DFT (r2SCAN) gives KCuO2 in Cmcm a calculated Eg (direct) of 1.68 eV. r²SCAN+rVV10 gives SnFeCsSe₃ in Fmmm a calculated Eg (direct) of 0.53 eV. hybrid DFT (HSE06) gives BiLiBr₆ in R-3 a calculated Eg (direct) of 0.66 eV. hybrid DFT (HSE06) predicts that Bi₅La₃O₈Te₄ in Cm has a calculated Eg (direct) of 1.35 eV. hybrid DFT (HSE06) predicts that Ga₃PSe₃ in Cm has a calculated Eg (direct) of 1.88 eV and a density of 4.79 g/cm³. PBE0 predicts that cubic perovskite SrCsCl₃ has a calculated Eg (direct) of 7.23 eV and a density of 2.94 g/cm³. r²SCAN+U+rVV10 predicts that FeMnO₃ in P-1 has a calculated Eg (direct) of 0.97 eV. hybrid DFT (HSE06) gives BrF₃ in Cmc2₁ a calculated Eg (direct) of 4.38 eV. r²SCAN0 gives SiO₂ in I4/mcm a calculated Eg (direct) of 8.72 eV and a density of 2.62 g/cm³. Experimentally, SiO2 (P42/mnm) has an optical gap of 8.75 eV (single crystal, 290 K, optical absorption threshold). Experimentally, SiO2 (amorphous, fused quartz fiber) has a density of 2.2 g/cm³. hybrid DFT (HSE06) gives Cs2NiAs2 in C2/m a calculated Eg (direct) of 1.88 eV. DFT (r2SCAN) gives CoMnTiSi in F-43m a calculated Eg (direct) of 0.69 eV. hybrid DFT (HSE06) gives TeO₂F₂ in R-3c a calculated Eg (direct) of 3.68 eV. r²SCAN+rVV10 gives K2AgCoF6 in P21/c a calculated Eg (direct) of 2.09 eV. hybrid DFT (HSE06) gives Pb₂XeI₂F₂ in I4/mmm a calculated Eg (direct) of 3.29 eV. hybrid DFT (HSE06) predicts that PtRbCs in Pnma has a calculated Eg (direct) of 2.41 eV. HSEsol gives CdNaCsTe₂ in I-4m2 a calculated Eg (direct) of 1.94 eV, a density of 4.92 g/cm³ and a signed distance to the hull of all other phases (positive above) of 7 meV/atom.